Within HSEsol, VCuI2F (P2/m) (on the lattice of VCuBr2F) is found to have a largest single-site spin moment (m_max) of 2.630 Bohr magnetons. Within SevenNet-l3i5 (machine-learned potential), Ga1 O3 Sc1 (#155) is found to have an atomic volume of 11.0 Å^3/atom. Ba1 C2 Mg1 O6 (#167) (P = 8 GPa) was studied in PBE, where its volume strain ε_V equals -9.785 %. Within PBE, Co1 Cu1 Ga2 (#31) is found to have an atomic volume of 13.3 Å^3/atom. Within PBEsol, Co3 Ir1 Ru2 Ta2 (#12) (biaxial ε_∥ = -1.5%, (001) plane) is found to have an a-axis length of 8.960 Å, a b lattice parameter of 5.246 Å, a unit cell dimension c of 5.305 Å, a density ρ of 15.02 g/cm3, a mean nearest-neighbour (NN) spacing of 2.596 Å and a shortest center-to-vertex distance in the Ru coordination polyhedron of 2.596 Å. Hf1 O6 Pb2 Zr1 (#123) was studied in r2SCAN (remark: doubtful), where its effective mass of electrons equals 0.29 m_0. BiSbSTe2 (R3m) was studied in LDA, where its formation enthalpy equals -0.25 eV/atom. Within LDA, Hf1 S1 Se1 (#156) (under +3% shear between [11̄00] and [112̄0]) (remark: without LO-TO splitting) is found to have a highest phonon wavenumber at q = 0 (without LO–TO splitting) of 312 1/cm. zinc-blende CdS (F-43m) was studied in PBEsol0, where its computed direct band gap equals 2.680 eV. Measurements on it find a band gap of 2.5 eV. Within r2SCAN, Ag1 Co6 Nb3 W3 (#8) (remark: doubtful: it includes the strain energy of another functional's geometry) is found to have a formation enthalpy of 0.18 eV/atom. S1 Te5 Zn6 (#115) was studied in r2SCAN, where its m_h* (harmonic average over directions) equals 0.256 m_0. Ir1 Si2 Zr1 (#31) was studied in PBE, where its atomic volume equals 15.7 Å^3/atom. Within HSEsol, γ-Ba₄Ta₂O₉ (#176) (biaxial ε_∥ = +2.4%, (0001) plane) is found to have a computed direct band gap of 5.621 eV. delta3-molybdenum mononitride ((0001)-plane biaxial strain: +2%, cell clamped out of plane) was studied in PBE, where its D(E) averaged from about 0.4 eV below to about 0.4 eV above E_F equals 0.396 states/eV per atom. A two-dimensional crystal of Cl2 I2 Mn1 Pb1 (biaxial in-plane strain ε = +2.4%) was studied in revPBE, where its magnetization M equals 0.83 μB/atom. Within r2SCAN+rVV10, Ba2 O6 Ti1 Zr1 (#225) (starting from the Fm-3m structure) (remark: doubtful: it includes the strain energy of another functional's geometry) is found to have a formation enthalpy of -3.59 eV/atom. SnYSbS4 (I-4m2) was studied in PBE, where its atomic volume equals 25.1 Å^3/atom. Within RPBE, a sheet of ScSbTe3 is found to have an electron affinity (EA) of 4.66 eV. Within SevenNet-l3i5 (machine-learned potential), H2 Na1 O9 P3 (#2) is found to have an atomic volume of 11.2 Å^3/atom. O1 S1 W1 (#187) was studied in optB88-vdW (remark: without LO-TO splitting), where its highest phonon wavenumber at q = 0 (without LO–TO splitting) equals 670 1/cm. scandium fluoride (ScF₃) (#164) (P = 12 GPa) was studied in PET-OMat-S+D3(BJ) (machine-learned potential), where its atomic volume equals 11.1 Å^3/atom. When ScF3 (Pm-3m) at ambient pressure is measured, the volume is 16.15 Å³/atom (300 K, diffraction). Within PBE, LiGaS2 (R-3m) is found to have an elastic tensor component C13 of 19.51 GPa, an elastic tensor component C33 of 93.08 GPa, an elastic tensor component C44 of 28.62 GPa, a Poisson's ratio (Hill) of 0.226, an aggregate compressional wave velocity V_P of 5.585 km/s and a v_t (polycrystal) of 3.324 km/s. Within LDA, Ge2 Sc2 Te5 (#164) (uniaxially strained by +1% along [112̄0]) is found to have a m_h* (harmonic average over directions) of 0.800 m_0. Within WC, Cr1 N5 Ti4 (#166) (P = 3 GPa) is found to have a D(E) averaged from about 0.2 eV below to about 0.2 eV above E_F of 0.432 states/eV per atom, a spin polarization ratio near the Fermi energy of -2.29 % and a largest single-site spin moment (m_max) of 2.066 Bohr magnetons.